First-principles data

formula  symmetry  case  functional  remark  result  observed
CdSe2Si  P-6m2  -  LDA  -  Voigt–Reuss–Hill shear modulus 14.03 GPa; modulus of elasticity (Hill average) 38.82 GPa; elastic stiffness coefficient c11 70.36 GPa; elastic stiffness coefficient c12 58.40 GPa; elastic stiffness coefficient c13 31.03 GPa; elastic stiffness coefficient c33 117.3 GPa  -
CuTi  R-3m  -  EAM (force field)  doubtful: it relaxed to a cell whose proportions differ from the given one's by over 8%  Voigt–Reuss–Hill shear modulus 29.03 GPa; modulus of elasticity (Hill average) 78.65 GPa; structural energy difference relative to the P-6m2 form 7.71 meV per atom; Poisson's ratio (Voigt–Reuss–Hill average) 0.355; v_L (polycrystal) 4.577 km/s; polycrystalline transverse sound velocity 2.171 km/s  CuTi (amorphous): Poisson's ratio = 0.36 (293 K); CuTi (amorphous): Young's modulus = 98.1 GPa
AgMg  R-3m  -  EAM (force field)  doubtful: it relaxed to a cell whose proportions differ from the given one's by over 8%  Voigt–Reuss–Hill shear modulus 19.47 GPa; modulus of elasticity (Hill average) 53.06 GPa; structural energy difference relative to the P3m1 form 32.33 meV per atom; Poisson's ratio (Voigt–Reuss–Hill average) 0.363; v_L (polycrystal) 4.002 km/s; polycrystalline transverse sound velocity 1.858 km/s  -
As2In4PSb  Cm  -  PET-OMAD-S (machine-learned potential)  -  Voigt–Reuss–Hill shear modulus 23.51 GPa; modulus of elasticity (Hill average) 61.24 GPa; Poisson's ratio (Voigt–Reuss–Hill average) 0.302; empirically predicted hardness H_V 3.551 GPa; v_L (polycrystal) 3.899 km/s; polycrystalline transverse sound velocity 2.076 km/s  -
Pt3Cd4  C2/m  -  PET-OMat-S (machine-learned potential)  -  Voigt–Reuss–Hill shear modulus 20.16 GPa; modulus of elasticity (Hill average) 55.66 GPa  -
Hg2SSe  P3m1  -  Stillinger-Weber (force field)  -  Voigt–Reuss–Hill shear modulus 21.28 GPa; modulus of elasticity (Hill average) 57.04 GPa; elastic stiffness coefficient c11 89.76 GPa; elastic stiffness coefficient c12 46.86 GPa; elastic stiffness coefficient c13 42.14 GPa; elastic stiffness coefficient c33 93.52 GPa  -
CoFeNiPt  Pmmm  -  PET-OMat-S (machine-learned potential)  -  Voigt–Reuss–Hill shear modulus 96.43 GPa; modulus of elasticity (Hill average) 245.1 GPa; Poisson's ratio (Voigt–Reuss–Hill average) 0.271; v_L (polycrystal) 4.984 km/s; polycrystalline transverse sound velocity 2.795 km/s; θ_D from the mean sound velocity 400.2 K  -
Mg4Se3Te  Cm  -  SevenNet-0 (machine-learned potential)  -  Voigt–Reuss–Hill shear modulus 15.32 GPa; modulus of elasticity (Hill average) 40.82 GPa  -
Cu6TaTi  Pmm2  -  EAM (force field)  doubtful: it relaxed to a cell whose proportions differ from the given one's by over 8%  Voigt–Reuss–Hill shear modulus 37.99 GPa; modulus of elasticity (Hill average) 103.3 GPa; Poisson's ratio (Voigt–Reuss–Hill average) 0.359; v_L (polycrystal) 4.197 km/s; polycrystalline transverse sound velocity 1.966 km/s; θ_D from the mean sound velocity 281.1 K  -
C4V3W  P-3m1  -  PET-MAD-S 1.6 (machine-learned potential)  -  Voigt–Reuss–Hill shear modulus 221.3 GPa; modulus of elasticity (Hill average) 515.8 GPa; elastic stiffness coefficient c11 513.7 GPa; elastic stiffness coefficient c12 48.33 GPa; elastic stiffness coefficient c13 135.7 GPa; elastic stiffness coefficient c33 696.2 GPa  -
Al3AsPSb  P3m1  fixed Ga3PAsSb cell  PBEsol  -  Voigt–Reuss–Hill shear modulus 36.41 GPa; modulus of elasticity (Hill average) 93.54 GPa; elastic stiffness coefficient c11 127.3 GPa; elastic stiffness coefficient c12 46.87 GPa; elastic stiffness coefficient c13 40.83 GPa  -
Co3NiSi8  Pm-3m  -  PET-OMat-S (machine-learned potential)  -  Voigt–Reuss–Hill shear modulus 59.08 GPa; modulus of elasticity (Hill average) 157.9 GPa; elastic stiffness coefficient c11 218.1 GPa; elastic stiffness coefficient c12 131.4 GPa; elastic stiffness coefficient c44 72.73 GPa  -
CrMnP2  P-3m1  -  PET-OMat-S (machine-learned potential)  -  Voigt–Reuss–Hill shear modulus 86.51 GPa; modulus of elasticity (Hill average) 218.4 GPa; elastic stiffness coefficient c11 189.5 GPa; elastic stiffness coefficient c12 98.39 GPa; elastic stiffness coefficient c13 145.5 GPa; elastic stiffness coefficient c33 306.1 GPa  -
beta-N4Si3  -  initial space group P63/m  SevenNet-l3i5 (machine-learned potential)  -  Voigt–Reuss–Hill shear modulus 114.7 GPa; modulus of elasticity (Hill average) 294.6 GPa; elastic stiffness coefficient c11 385.4 GPa; elastic stiffness coefficient c12 179.0 GPa; elastic stiffness coefficient c13 105.4 GPa; elastic stiffness coefficient c33 499.2 GPa  shear modulus = 120 GPa (ceramic, 298 K, hot-pressed with MgO sintering aid), Young's modulus = 310 GPa (ceramic, hot-pressed, >95% N4Si3), C11 = 433 GPa (single crystal, Brillouin scattering), C12 = 195 GPa (single crystal, Brillouin scattering), C13 = 120 GPa (β, whiskers), C33 = 574 GPa (β, single crystal)
Sc4GaB2N7  Cm  -  PET-OMat-S (machine-learned potential)  -  Voigt–Reuss–Hill shear modulus 65.90 GPa; modulus of elasticity (Hill average) 166.7 GPa; Poisson's ratio (Voigt–Reuss–Hill average) 0.265; v_L (polycrystal) 7.413 km/s; polycrystalline transverse sound velocity 4.193 km/s; θ_D from the mean sound velocity 611.8 K  -
ordered Sc0.5Al0.5N  P4/mmm  -  LDA  -  Voigt–Reuss–Hill shear modulus 187.3 GPa; modulus of elasticity (Hill average) 446.2 GPa; elastic stiffness coefficient c11 512.6 GPa; elastic stiffness coefficient c12 76.37 GPa; elastic stiffness coefficient c13 138.7 GPa  -
4H-S2Sn  -  -  PET-OMAD-S+D3(BJ) (machine-learned potential)  -  Voigt–Reuss–Hill shear modulus 27.44 GPa; modulus of elasticity (Hill average) 68.20 GPa; structural energy difference relative to the Fd-3m form -6.95 meV per atom  -
LiAgPbN2  P-4m2  -  PBE  -  Voigt–Reuss–Hill shear modulus 26.58 GPa; modulus of elasticity (Hill average) 70.65 GPa; elastic stiffness coefficient c11 120.3 GPa; elastic stiffness coefficient c12 73.01 GPa; elastic stiffness coefficient c13 41.43 GPa; elastic stiffness coefficient c33 88.08 GPa  -
Al2GaInS6  P-3m1  -  MACE-MPA-0 (machine-learned potential)  -  Voigt–Reuss–Hill shear modulus 31.86 GPa; modulus of elasticity (Hill average) 85.21 GPa; elastic stiffness coefficient c11 126.4 GPa; elastic stiffness coefficient c12 85.79 GPa; elastic stiffness coefficient c13 50.29 GPa; elastic stiffness coefficient c33 160.8 GPa  -
N3NbTaTi  P-62c  -  PET-OMat-S (machine-learned potential)  -  Voigt–Reuss–Hill shear modulus 156.4 GPa; modulus of elasticity (Hill average) 393.6 GPa; maximum zone-centre vibrational frequency of the computational cell 705.6 cm^-1; ΔE vs. P-6 order -0.806 meV per atom  -
Al2InP3  P3m1  -  GFN1-xTB (tight binding)  -  Voigt–Reuss–Hill shear modulus 31.19 GPa; modulus of elasticity (Hill average) 81.38 GPa; elastic stiffness coefficient c11 114.8 GPa; elastic stiffness coefficient c12 47.98 GPa; elastic stiffness coefficient c13 42.59 GPa; elastic stiffness coefficient c33 129.0 GPa  -
AlAs2Ga3N2  P-4m2  -  SevenNet-l3i5 (machine-learned potential)  doubtful: it relaxed to a cell whose proportions differ from the given one's by over 8%  Voigt–Reuss–Hill shear modulus 33.18 GPa; modulus of elasticity (Hill average) 88.51 GPa; elastic stiffness coefficient c11 131.3 GPa; elastic stiffness coefficient c12 51.29 GPa; elastic stiffness coefficient c13 78.36 GPa; elastic stiffness coefficient c33 123.3 GPa  -
Co7Fe  Fmmm  -  MACE-MPA-0 (machine-learned potential)  -  Voigt–Reuss–Hill shear modulus 80.39 GPa; modulus of elasticity (Hill average) 209.6 GPa  -
AlNO4  P3121  -  SevenNet-0 (machine-learned potential)  -  Voigt–Reuss–Hill shear modulus 34.63 GPa; modulus of elasticity (Hill average) 87.32 GPa; elastic stiffness coefficient c11 80.60 GPa; elastic stiffness coefficient c12 34.36 GPa; elastic stiffness coefficient c13 44.76 GPa; elastic stiffness coefficient c33 178.2 GPa  -
CuInSn  P3m1  -  PET-OMat-S (machine-learned potential)  -  Voigt–Reuss–Hill shear modulus 5.88 GPa; modulus of elasticity (Hill average) 16.97 GPa; elastic stiffness coefficient c11 51.85 GPa; elastic stiffness coefficient c12 44.66 GPa; elastic stiffness coefficient c13 47.63 GPa; elastic stiffness coefficient c33 85.16 GPa  -
Sr2InSbO6  P4/mmm  on the lattice of Ba2InSbO6  MACE-MPA-0+D3(BJ) (machine-learned potential)  -  Voigt–Reuss–Hill shear modulus 47.51 GPa; modulus of elasticity (Hill average) 122.5 GPa; elastic stiffness coefficient c11 216.6 GPa; elastic stiffness coefficient c12 54.22 GPa; elastic stiffness coefficient c13 41.39 GPa; elastic stiffness coefficient c33 172.3 GPa  -
Hg2S2SeTeZn2  Pm  -  PET-OMat-S (machine-learned potential)  -  Voigt–Reuss–Hill shear modulus 19.01 GPa; modulus of elasticity (Hill average) 50.47 GPa  -
LiNaS6Ta2  Cmmm  -  MACE-MPA-0 (machine-learned potential)  -  Voigt–Reuss–Hill shear modulus 34.73 GPa; modulus of elasticity (Hill average) 89.63 GPa; Poisson's ratio (Voigt–Reuss–Hill average) 0.290; v_L (polycrystal) 5.026 km/s; polycrystalline transverse sound velocity 2.732 km/s; θ_D from the mean sound velocity 329.7 K  -
AlGa3N8Sc4  P-4  -  PET-MAD-S 1.6 (machine-learned potential)  -  Voigt–Reuss–Hill shear modulus 62.54 GPa; modulus of elasticity (Hill average) 166.3 GPa; elastic stiffness coefficient c11 213.2 GPa; elastic stiffness coefficient c12 139.4 GPa; elastic stiffness coefficient c13 138.7 GPa; elastic stiffness coefficient c33 208.1 GPa  -
Mg2Hg2TeSe3  R3m  -  PBEsol  doubtful  Voigt–Reuss–Hill shear modulus 11.72 GPa; modulus of elasticity (Hill average) 32.38 GPa; elastic stiffness coefficient c11 64.89 GPa; elastic stiffness coefficient c12 40.97 GPa; elastic stiffness coefficient c13 31.66 GPa; elastic stiffness coefficient c33 69.80 GPa  -
LaN  Fm-3m  fixed PrN cell  MACE-MPA-0 (machine-learned potential)  -  Voigt–Reuss–Hill shear modulus 71.42 GPa; modulus of elasticity (Hill average) 186.2 GPa; elastic stiffness coefficient c11 256.9 GPa; elastic stiffness coefficient c12 108.6 GPa; elastic stiffness coefficient c44 69.66 GPa; Poisson's ratio (Voigt–Reuss–Hill average) 0.304  -
AlN3Sc2  Immm  -  PBE  -  Voigt–Reuss–Hill shear modulus 147.6 GPa; modulus of elasticity (Hill average) 357.9 GPa  -